{"formula": "NbPt", "sg": "P4/mmm, no. 123", "case": "with the lattice vectors of NbRh", "expt.": "unstrained NbPt (phase not stated): band gap = 0 eV (a metal, no gap)", "xc": "DFT (LDA)", "theoretical band gap [eV]": 0.00}
{"formula": "ordered Zn₀.₅Cd₀.₅N₆", "sg": "P1, no. 1", "xc": "hybrid DFT (HSE06)", "theoretical band gap [eV]": 4.29}
{"formula": "CrB-type SiY", "case": "(100) biaxial strain, ε = +3%", "expt.": "unstrained SiY (Cmcm): band gap = 0 eV (metallic, no gap)", "xc": "hybrid DFT (HSE06)", "theoretical band gap [eV]": 0.00}
{"formula": "AuNi₄Sc", "sg": "F4̄3m, no. 216", "case": "+3.6% uniaxial strain parallel to [111]", "xc": "hybrid DFT (HSE06)", "theoretical band gap [eV]": 0.00}
{"formula": "GaSb", "sg": "R3̄m, no. 166", "case": "+2% uniaxial strain parallel to [0001]", "expt.": "unstrained GaSb (phase not stated): band gap = 0.7 eV (direct, Γ15v-Γ1c transition)", "xc": "r2SCAN+D3(BJ)", "remark": "doubtful: the gap is so narrow that the bands may be crossed or inverted", "theoretical band gap [eV]": 0.08}
{"formula": "ordered Ga₀.₂₅Sc₀.₂₅In₀.₅N", "sg": "Cm, no. 8", "case": "(100) biaxial strain, ε = +2%", "xc": "hybrid DFT (HSE06)", "theoretical band gap [eV]": 1.96}
{"formula": "GaIrLa₂Sb", "sg": "P4/mmm, no. 123", "case": "with the lattice vectors of La₂CoGaSb", "xc": "hybrid DFT (HSE06)", "theoretical band gap [eV]": 0.00}
{"formula": "AuIn2", "sg": "Fm-3m", "case": "+0.8% uniaxial strain along [111]", "expt.": "unstrained AuIn2 (Fm-3m): band gap = 0 eV (a metal, no gap)", "xc": "DFT (LDA)", "theoretical band gap [eV]": 0.00}
{"formula": "CdAlBiS", "sg": "R3m", "case": "on the lattice of CdAlSbS", "xc": "DFT (LDA)", "theoretical band gap [eV]": 0.00}
{"formula": "Pb2AlTaO6", "sg": "Fm-3m", "xc": "hybrid DFT (HSE06)", "theoretical band gap [eV]": 3.78}
{"formula": "ordered Mg₀.₅Zn₀.₂₅Cd₀.₂₅Te", "sg": "Pm, no. 6", "case": "(001)-plane biaxial strain: +2.4%, cell clamped out of plane", "xc": "hybrid DFT (HSE06)", "theoretical band gap [eV]": 2.15}
{"formula": "ordered ZnSe₀.₁₂₅Te₀.₈₇₅", "sg": "P3m1, no. 156", "xc": "hybrid DFT (HSE06)", "theoretical band gap [eV]": 1.63}
{"formula": "O₄SiZn₂", "sg": "Imma, no. 74", "expt.": "O4SiZn2 (willemite, R-3): band gap = 5.4 eV", "xc": "HISS", "theoretical band gap [eV]": 5.16}
{"formula": "Cu2GeS3", "sg": "Imm2", "case": "-1.2% uniaxial strain along [001]", "expt.": "unstrained Cu2GeS3 (Cc): band gap = 1.59 eV (exciton photoluminescence)", "xc": "DFT (r2SCAN)", "theoretical band gap [eV]": 0.00}
{"formula": "Ba₂O₆Os", "sg": "P3̄m1, no. 164", "xc": "EV93", "theoretical band gap [eV]": 1.37}
{"formula": "GaN", "sg": "R3m", "case": "at 7.5 GPa", "expt.": "GaN (2H, P63mc) at ambient pressure: band gap = 3.39 eV (300 K)", "xc": "vdW-DF-cx", "theoretical band gap [eV]": 2.01}
{"formula": "AuSn2In", "sg": "I4/mmm", "case": "on the lattice of AuAg2In", "xc": "mBEEF", "theoretical band gap [eV]": 0.00}
{"formula": "Ba₃Lu₄O₉", "sg": "R3, no. 146", "case": "(101̄0) biaxial strain, ε = +2.4%", "expt.": "unstrained Ba3Lu4O9 (R3): band gap = 5.64 eV (powder, diffuse reflectance)", "xc": "hybrid DFT (HSE06)", "theoretical band gap [eV]": 4.86}
{"formula": "RhGeO4", "sg": "Cmmm", "case": "-1% uniaxial strain along [010]", "xc": "hybrid DFT (HSE06)", "theoretical band gap [eV]": 0.00}
{"formula": "4H-S₂Sn", "sg": "P6₃mc, no. 186", "case": "under +0.75% shear between [11̄00] and [112̄0]", "expt.": "unstrained S2Sn (4-layer polytype, P63mc): band gap = 2.22 eV (optical absorption)", "xc": "HISS+SOC", "theoretical band gap [eV]": 2.59}
{"formula": "ordered BaS₀.₅Se₀.₅", "sg": "R3̄m, no. 166", "case": "ε = -2.4% along [0001], all other strain components zero", "xc": "DFT (r2SCAN)", "theoretical band gap [eV]": 2.40}
{"formula": "Si₃Ti₂V", "sg": "Amm2, no. 38", "case": "(100) biaxial strain, ε = +0.8%", "xc": "WC", "theoretical band gap [eV]": 0.00}
{"formula": "ordered Hg₀.₂₅Mg₀.₇₅S₀.₇₅Te₀.₂₅", "sg": "R3m, no. 160", "xc": "hybrid DFT (HSE06)", "theoretical band gap [eV]": 0.95}
{"formula": "Cu2ZnSnSe4", "sg": "I-42m", "case": "-0.8% uniaxial strain along [110]", "expt.": "unstrained Cu2ZnSnSe4 (kesterite): band gap = 1.0 eV (direct)", "xc": "HISS", "theoretical band gap [eV]": 1.21}
{"formula": "Si₆WZr₂", "sg": "C222, no. 21", "case": "with the lattice vectors of Ta₂WSi₆", "xc": "vdW-DF2", "theoretical band gap [eV]": 0.00}
{"formula": "InSn₇", "sg": "I4̄2m, no. 121", "xc": "hybrid DFT (HSE06)", "theoretical band gap [eV]": 0.00}
{"formula": "ordered Mg₀.₅Cd₀.₅As₂", "sg": "P222₁, no. 17", "case": "m/n superlattice, m = 2, n = 2", "xc": "hybrid DFT (HSE06)", "theoretical band gap [eV]": 1.44}
{"formula": "AlBW", "sg": "Cmcm, no. 63", "xc": "hybrid DFT (HSE06)", "theoretical band gap [eV]": 0.00}
{"formula": "MgZnTe2", "sg": "P-4m2", "xc": "DFT-PBEsol", "theoretical band gap [eV]": 1.53}
{"formula": "ordered ZnS₀.₆₂₅Te₀.₃₇₅", "sg": "P3m1, no. 156", "xc": "DFT (r2SCAN)", "theoretical band gap [eV]": 0.70}
{"formula": "SSe₂", "sg": "C2, no. 5", "case": "(010) biaxial strain, ε = +1%", "xc": "HSE06+D3", "theoretical band gap [eV]": 2.49}
{"formula": "CNNbTi", "sg": "P2/m, no. 10", "case": "with the lattice vectors of VTiCN", "xc": "hybrid DFT (HSE06)", "theoretical band gap [eV]": 0.00}